First-principles data

## ZrPtS4 (space group #12)
r²SCAN+SOC results
remark: doubtful: it includes the strain energy of another functional's geometry
ΔEf: -1.05 eV per atom

## CdSO4 (space group #82)
GGA-PBEsol results
cell volume per atom: 17.8 Å³ per atom
measured: CdSO4 (Pmn21): volume = 12.12 Å³/atom (diffraction)